DFT-HSE06 predicts that the (110) surface of RuZn4 in I4/m (17.7 Å film) has a WF of 3.39 eV.
DFT-r2SCAN predicts that the (001) surface of Nb4CrN5 in I4/m (4.3 Å film) has an E_surf of 1.27 J/m².
DFT-PBEsol predicts that Ca3MgSO3 in No. 38 has a reciprocal of the direction-averaged inverse hole effective mass of 0.704 m_0 and a maximum phonon frequency at Γ (simulation cell) of 437.8 cm-1.
DFT-PBEsol gives Na substituting for Mg in bridgmanite (MgSiO3) in Pnma (1 in 8) (remark: doubtful) a total spin magnetic moment of the cell of 0.213 Bohr magnetons and a maximum local spin moment of 0.030 Bohr magnetons.
DFT-PBEsol gives a neutral Ir-on-Co antisite defect in IrCo in No. 141 (36-site supercell) an average outward displacement of the defect's nearest neighbors of 0.030 Å and a max. displacement of host atoms of 0.042 Å.
DFT-HSE06 gives Nb2O5 in No. 12 (remark: doubtful: a label or description may not fit the structure that was computed) a mean atomic volume of 17.6 Å³/atom. In experiments on Nb2O5 (C2/c), the volume is 11.91 Å³/atom (diffraction).
DFT-r2SCAN gives a (001)-oriented surface of alpha-CsReO4 in No. 141 (d_slab = 11.0 Å) an average distance from each atom to its closest neighbor of 1.964 Å, a film thickness (nucleus to nucleus) of 9.296 Å and a minimum atomic pair distance r_min of 1.737 Å.
DFT-r2SCAN predicts that Pt substituting for Co in TiCoNiAl in No. 216 (1 of 8 replaced) (remark: doubtful: the cells may be in different spin or electronic states, so their differences needn't come from the stated change) has a cell parameter a of 5.884 Å, an average of the 8 shortest interatomic distances from the doping site of 2.606 Å and a volume change per atom of 3.786 %.
PET-OMat-S (machine-learned potential) gives a (001)-oriented surface of ScZnIn2 in No. 63 (d_slab = 7.4 Å) an E_surf of 0.65 J/m².
DFT-PBEsol predicts that ZrWCoSi2 in No. 119 (remark: without LO-TO splitting) has an ω_max(Γ) of 518 cm-1.
PET-OMAD-S (machine-learned potential) gives a neutral Zn-on-Te antisite defect (next to 2 Cd and 2 Mg) in ordered Mg0.5Cd0.25Zn0.25Te in No. 25 (32-atom supercell, referenced to the pure elements) a formation enthalpy of 3.35 eV.
r2SCAN+SOC gives a neutral Au self-interstitial in La3Au3Zn8 in No. 2 (28-site supercell) a density of states within about 0.4 eV of the Fermi energy of 0.458 states/eV per atom.
PET-OMAD-S (machine-learned potential) predicts that AuAg4 in No. 166 has a VRH shear modulus G of 39.05 GPa, a VRH-averaged elastic modulus E of 106.0 GPa, a C11 of 184.1 GPa, a C12 of 100.1 GPa, a C13 of 87.04 GPa and a C33 of 193.5 GPa.
DD-r2SCANH gives In3AsSSe2 in No. 31 a computed largest Eg near the Fermi energy of 1.290 eV and a computed HOMO-LUMO gap of 1.290 eV.
HSEsol predicts that a 2D sheet of NiSe2 has an E_vac − E_VBM of 5.09 eV.
r2SCAN+D3(BJ) predicts that a neutral Se-on-S antisite defect (site 1 of 4) in ordered W0.25Mo0.75SSe0.5Te0.5 in No. 156 (36-site supercell) has an average outward displacement of the defect's nearest neighbors of 0.044 Å and a max. displacement of host atoms of 0.048 Å.
HSE06+D3(BJ) predicts that a 2D sheet of In3Ga3STe5 in No. 8 (2-layer slab) has a computed VBM–CBM gap of 1.66 eV.
DFT-PBEsol predicts that the (010) surface of MnFe7 in Cmmm (7.9 Å film) has an average distance from each atom to its closest neighbor of 2.388 Å, a film thickness (nucleus to nucleus) of 5.899 Å and a minimum atomic pair distance r_min of 2.349 Å.
DFT (LDA) predicts that Cd substituting for In (site 1 of 3) in In3Ga5As8 in Pm (1 in 6) (remark: doubtful: it includes the strain energy of another functional's geometry) has a substitutional energy of 0.87 eV.
DFT-r2SCAN gives the (010) surface of PtSn2 in P21/c (13.1 Å film) a WF of 4.24 eV.
CAM-B3LYP gives Pt substituting for Zn in ZnTe in No. 216 (1 of 16 replaced) (remark: doubtful: the step to a band edge, which was taken from another method's bands, may not hold here) a computed largest Eg near the Fermi energy of 2.695 eV and a computed HOMO-LUMO gap of 2.695 eV. As measured, undoped ZnTe (sphalerite, F-43m) has a band gap of 2.25 eV (at Γ).
r2SCAN+SOC gives a neutral Ti self-interstitial in Ti5Te8 in No. 12 (26-site supercell) a density of states within about 0.4 eV of the Fermi energy of 0.888 states/eV per atom.
DFT-r2SCAN gives Al substituting for Pt in Y2PtAg in No. 123 (1 of 8 replaced) a cell parameter a of 3.549 Å, a c-axis lattice parameter of 7.181 Å, an average of the 8 shortest interatomic distances from the doping site of 3.106 Å and a volume change per atom of 0.727 %.
DFT (LDA) gives the (100) surface of U2Ir2Sn in P4/mbm (7.6 Å film) a magnetic moment per atom of 0.59 μB/atom.